DFT results

NaLiTe [P4/nmm] | GGA-PBEsol (remark: doubtful) | hole conductivity effective mass (directional harmonic mean): 0.456 m_e
monoclinic ordered Hf0.5Zr0.5Si0.5Ge0.5O4 [P2, monoclinic], 2 + 2 superlattice | r²SCAN | hole conductivity effective mass (directional harmonic mean): 1.523 m_e
Sn2Ge2SeSTe2 [Pm], 1 + 1 superlattice | DFT-LDA | hole conductivity effective mass (directional harmonic mean): 0.424 m_e
rock-salt strontium sulfide [Fm-3m, cubic] | AM05 | hole conductivity effective mass (directional harmonic mean): 0.520 m_e
monoclinic PdBrCl [Cc, monoclinic], 1 + 1 superlattice | DFT-LDA | hole conductivity effective mass (directional harmonic mean): 1.362 m_e | highest zone-center phonon frequency of the computed cell: 320.4 cm^-1
monoclinic ordered Sn0.5Ge0.25Si0.25O2 [Pm, monoclinic] | r²SCAN | hole conductivity effective mass (directional harmonic mean): 1.554 m_e
rhombohedral ordered ScGa0.5Al0.5O3 [R3, rhombohedral] | WC (remark: doubtful) | hole conductivity effective mass (directional harmonic mean): 1.078 m_e
trigonal ordered Al0.5Ga0.5As [P3m1, trigonal], 4 + 4 superlattice | GLLB-SC | hole conductivity effective mass (directional harmonic mean): 0.228 m_e
orthorhombic lithium silver palladium oxide (LiAgPdO2) [Imm2, orthorhombic] | DFT-LDA | hole conductivity effective mass (directional harmonic mean): 0.753 m_e
InGaAl2O6 [Pm], 2 + 2 superlattice | r²SCAN (remark: doubtful) | hole conductivity effective mass (directional harmonic mean): 1.488 m_e
tetragonal ordered Al0.25In0.25Ga0.5As [P-4m2, tetragonal], 1 + 1 superlattice | optB88-vdW | hole conductivity effective mass (directional harmonic mean): 0.071 m_e
trigonal ordered Rb0.25Na0.25Li0.5Se [P-3m1, trigonal], 2 + 2 superlattice | GGA-PBEsol | hole conductivity effective mass (directional harmonic mean): 0.881 m_e
hexagonal YLaBr3Cl3 [P-6, hexagonal], 1 + 1 superlattice | DFT-LDA | hole conductivity effective mass (directional harmonic mean): 0.881 m_e
trigonal H2Cd2O2BrCl [P3m1, trigonal], 2 + 2 superlattice | GGA-PBEsol | hole conductivity effective mass (directional harmonic mean): 0.873 m_e
WS2 [P63/mmc] | revPBE | hole conductivity effective mass (directional harmonic mean): 0.624 m_e; vs experiment: WS2 (single layer, P63/mmc): hole mass 0.4 m_e (monolayer, film, 110 K, ARPES)
orthorhombic ordered Y2Al0.5In0.5N3 [Pmmn, orthorhombic], 2 + 2 superlattice | DFT-LDA | hole conductivity effective mass (directional harmonic mean): 0.432 m_e